How well do first-principles methods describe RbMnF4 (P21/c)?

### Curie-Weiss temperature
| source | value | notes |
|---|---|---|
| r²SCAN+U | 89 K | calculated |
| lab | -7 K | powder, magnetic susceptibility |
| lab | -14 K | powder, magnetic susceptibility |

### Volume
| source | value | notes |
|---|---|---|
| r²SCAN+U | 15.34 Å³/atom | calculated |
| PBE+U | 16.33 Å³/atom | calculated |
| lab | 15.33 Å³/atom | 293 K, diffraction |

### Bulk modulus
| source | value | notes |
|---|---|---|
| r²SCAN+U | 41.8 GPa | calculated |
| lab | 49 GPa | powder, 295 K, energy-dispersive X-ray diffraction under pressure |